We ran optB88-vdW on a (0001)-oriented surface of Ga1 Rh1 Zn2 (P63/mmc, #194) (11.9-Å-thick slab) and found that its computed band gap is 0.00 eV.
When a nanosheet of F2 O6 P2 Te1 (P-3, #147) (1L) is calculated with mTASK, the computed band gap is 5.24 eV.
We ran hybrid DFT (HSE06) on the (001) surface of Ca3InN3 (Cmcm) (5.0 Å film) and found that its computed band gap is 1.31 eV.
When the (001) surface of Ag2ClF2 (Fddd) (4.7 Å film) is calculated with hybrid DFT (HSE06), the computed band gap is 0.00 eV.
We ran HISS on the (001) surface of Ba3GeO (Pnma) (11.2 Å film) and found that its computed band gap is 0.31 eV. As measured, bulk Ba3GeO (orthorhombic inverse perovskite, Pnma) has a band gap of 0.58 eV (ceramic, 300 K, diffuse reflectance).
When the (100) surface of Mg2InBi (Pmmn) (13.3 Å film) is calculated with DFT (PBEsol), the computed band gap is 0.00 eV.
We ran DFT (PBEsol) on a (010)-oriented surface of Cu1 Ga1 V2 (P21/m, #11) (7.8-Å-thick slab) and found that its computed band gap is 0.00 eV.
We ran hybrid DFT (HSE06) on Ir1 Ni1 Sc1 Y1 (F-43m, #216) and found that its computed band gap is 0.00 eV.
We ran GAM on Zn3SeTe2 (Cc) and found that its computed band gap is 1.27 eV.
When In5 P1 S3 Sb2 (Pmm2, #25) is calculated with hybrid DFT (HSE06), the computed band gap is 0.82 eV.
We ran hybrid DFT (HSE06) on a (110)-oriented surface of Ga2 Pd1 Ru1 (P4/mmm, #123) (6.5-Å-thick slab) and found that its computed band gap is 0.00 eV.
When Ni4 Si4 Ti2 Zr1 (Immm, #71) is calculated with hybrid DFT (HSE06), the computed band gap is 0.00 eV.
When Pd8 Pt1 (I4/mmm, #139) is calculated with hybrid DFT (HSE06), the computed band gap is 0.00 eV.
We ran hybrid DFT (HSE06) on As2 B1 Cs3 (C2/c, #15) and found that its computed band gap is 2.15 eV. As measured, As2 B1 Cs3 (monoclinic) has a band gap of 1.8 eV (single crystal).
We ran HISS on a (100)-oriented surface of Fe1 Mn1 Sn4 (I422, #97) (9.7-Å-thick slab) and found that its computed band gap is 0.00 eV.
When Al1 As2 Ga2 In1 Sb2 (Cm, #8) is calculated with hybrid DFT (HSE06), the computed band gap is 0.84 eV.